Computed values

We ran PBEsol on Al4 Hf1 Sc1 [F-43m] (remark: without LO-TO splitting) and found that its highest-frequency Γ mode without LO–TO splitting is 493 cm^-1.

We ran optB88-vdW on S1 Se3 Sn1 Ta1 [P3m1] (remark: without LO-TO splitting) and found that its highest-frequency Γ mode without LO–TO splitting is 320 cm^-1.

When S2 Zr1 [R-3m] is calculated with rVV10 (remark: without LO-TO splitting), the highest-frequency Γ mode without LO–TO splitting is 311 cm^-1. Experimentally, S2 Zr1 (1T trigonal, P-3m1) has a highest zone-centre phonon of 334 cm⁻¹ (300 K, micro-Raman spectroscopy).

We ran MACE-MPA-0 (machine-learned potential) on Au3 Hf2 Li1 [P4mm] (remark: without LO-TO splitting) and found that its highest-frequency Γ mode without LO–TO splitting is 435 cm^-1.